First-principles data

crystal  space group  case  method  remark  result  experiment
Cd1 O3 Sn1 Zn1  P2₁/m  neutral Cd antisite on the Sn site, 24-atom supercell  HISS  -  calculated widest gap in the density of states around EF 2.129 eV; calculated highest occupied to lowest unoccupied eigenvalue gap 2.129 eV  -
Cd2 Hg1 S8 Zn5  Cm  P substitutional on S (site 8 of 8), doped with 6.25% phosphorus  HSE06  -  calculated widest gap in the density of states around EF 1.866 eV; calculated highest occupied to lowest unoccupied eigenvalue gap 0.000 eV  -
Cd1 Ga1 In1 O4  Cm  neutral missing Cd atom, 28-atom supercell  r²SCAN  -  calculated widest gap in the density of states around EF 0.832 eV; calculated highest occupied to lowest unoccupied eigenvalue gap 0.000 eV  -
Al2 Se5  C2/m  neutral missing Se atom (3-fold site), 42-atom supercell  HSE06+D3(BJ)  doubtful: the cell's symmetry or starting geometry may have kept it from a lower structure  calculated widest gap in the density of states around EF 2.128 eV; calculated highest occupied to lowest unoccupied eigenvalue gap 2.128 eV  -
Mg4 O8 Si1 Ti1  C2/m  -  B1WC  -  calculated widest gap in the density of states around EF 4.268 eV; calculated highest occupied to lowest unoccupied eigenvalue gap 4.268 eV  -
rutile GeO2  P42/mnm  Se substituting for Ge, 12.5% Se  evGW0@r2SCAN  -  calculated widest gap in the density of states around EF 3.311 eV; calculated highest occupied to lowest unoccupied eigenvalue gap 3.311 eV  undoped GeO2 (rutile, P42/mnm): band gap = 4.68 eV (10 K, optical absorption)
Al4 As5 Ga2 Sb1  R3  -  HSE06  -  calculated widest gap in the density of states around EF 1.454 eV; calculated highest occupied to lowest unoccupied eigenvalue gap 1.454 eV  -
Ba1 Ge1 P2  I4̄2d  neutral missing Ge atom, 32-atom supercell  SOGGA  -  calculated widest gap in the density of states around EF 0.269 eV; calculated highest occupied to lowest unoccupied eigenvalue gap 0.063 eV  -
strontium aluminum niobate  Fm3̄m  Zr substitutional on Nb, 1 out of 4  HSE06  doubtful: the run may have ended in a false, metastable or unconverged electronic or spin state  calculated widest gap in the density of states around EF 4.199 eV; calculated highest occupied to lowest unoccupied eigenvalue gap 0.000 eV; net spin magnetic moment per cell 0.500 μB; maximum local spin moment 0.072 μB  -
SrLa2ZrO6  R3  neutral Sr-on-La antisite (site 1 of 2), 70-atom cell  r2SCAN+D3(BJ)  -  calculated widest gap in the density of states around EF 4.703 eV; calculated highest occupied to lowest unoccupied eigenvalue gap 0.000 eV  -
Ca1 Hf1 N2  R3̄m  -  r²SCAN  -  calculated widest gap in the density of states around EF 0.863 eV; calculated highest occupied to lowest unoccupied eigenvalue gap 0.863 eV  -
Cd3 Mg1 Se2 Te2  P3m1  -  HSE06  -  calculated widest gap in the density of states around EF 1.154 eV; calculated highest occupied to lowest unoccupied eigenvalue gap 1.154 eV  -
Pt2 S2 Se1 Te1  P2₁/m  -  HSE06+D3(BJ)  -  calculated widest gap in the density of states around EF 0.354 eV; calculated highest occupied to lowest unoccupied eigenvalue gap 0.354 eV  -
CuAu-type copper indium sulfide  -  Se substitutional on In, 1 out of 8  vdW-DF2  -  calculated widest gap in the density of states around EF 0.442 eV; calculated highest occupied to lowest unoccupied eigenvalue gap 0.000 eV  undoped CuInS2 (chalcopyrite, I-42d): band gap = 1.53 eV (300 K)
Cl1 Eu2 H3  P3̄m1  neutral missing Cl atom, 24-atom supercell  HSE06  -  calculated widest gap in the density of states around EF 0.222 eV; calculated highest occupied to lowest unoccupied eigenvalue gap 0.077 eV; net spin magnetic moment per cell 57 μB; maximum local spin moment 6.727 μB  -
LaHCl2  P63/mmc  neutral Li interstitial, 32-atom cell  HSE06+D3(BJ)  -  calculated widest gap in the density of states around EF 5.413 eV; calculated highest occupied to lowest unoccupied eigenvalue gap 0.000 eV  -